Calculated properties

aluminum antimonide (P6₃/mmc); PET-MAD-S 1.6 (machine-learned potential); volume: 28.0 Å³ per atom [experimental value: AlSb (F-43m): volume 28.86 Å³/atom (diffraction)]
As4 Co2 La1 (Fddd); DFT-PBE; volume: 20.1 Å³ per atom
C2 Si1 Ti3 (P6₃/mmc), biaxial ε∥ = +0.75%, (11-20) plane; PET-MAD-S 1.6 (machine-learned potential); volume: 12.2 Å³ per atom [experimental value: unstrained C2 Si1 Ti3 (P63/mmc): volume 11.96 Å³/atom (diffraction)]
Co1 Mn1 Pb2 Y2 (P-4m2); PET-OMat-S (machine-learned potential); volume: 23.3 Å³ per atom
TiW2NbS8 (P3m1); GFN1-xTB (tight binding); volume: 16.7 Å³ per atom
Na2LiClBr2 (P3m1), -3% biaxial strain in the (0001) plane; DFT-PBE; volume: 22.9 Å³ per atom
Al2 As4 Ga3 Sb1 (R3m), biaxial ε∥ = +0.8%, (0001) plane; GFN1-xTB (tight binding); volume: 24.2 Å³ per atom
Cr3 K1 O8 (C2/m), alternating spin-up and spin-down (010) planes; DFT-PBE; volume: 15.8 Å³ per atom [experimental value: Cr3 K1 O8 (C2/m): volume 14.89 Å³/atom (diffraction)]